First-principles data

formula & space group & system & theory & result & expt. \\
\hline
MnP-type PtGe & Pnma & - & DFT-HSE06 & volume 16 A^3/atom & volume 16.08 Å³/atom (diffraction) \\
SrBiBS4 & C2/m & +2.4% biaxial strain in the (100) plane & DD-r²SCANH & calculated minimum direct band gap 3.193 eV & - \\
NbTaP$_{2}$ & Pmm2 & +1.5% (010) biaxial strain, out-of-plane dimension fixed & DFT-r2SCAN & average nearest-neighbor distance ⟨d$_{NN}$⟩ 2.557 Å; shortest Ta nearest-neighbour distance 2.548 Å; maximum first-shell Ta–neighbour separation r$_{max}$ 2.563 Å & - \\
RhIrSr$_{2}$N$_{2}$ & Pmmm & - & r²SCAN+SOC & volume 18 A^3/atom & - \\
InAg$_{2}$Cu & I4/mmm & - & DFT (LDA) & volume 16 A^3/atom & - \\
Al$_{7}$AgCa$_{2}$ & P4mm & - & BLYP & electronic density of states near the Fermi level (within about 0.2 eV) 0.225 states/eV per atom & - \\
MoAs2 & C2/m & - & PET-OMAD-S (machine-learned potential) & Hill shear modulus 83.83 GPa; VRH Young's modulus 210.6 GPa; ν$_{H}$ 0.256; polycrystalline longitudinal elastic wave velocity v$_{l}$ 5.577 km s⁻¹; shear sound speed (polycrystalline) 3.192 km s⁻¹; Debye temperature Θ$_{D}$ from the average sound velocity 414.4 K & - \\
TiCu$_{2}$Ag$_{2}$Se$_{4}$ & I$\bar{4}$2m & - & r²SCAN+SOC & volume 22 A^3/atom & - \\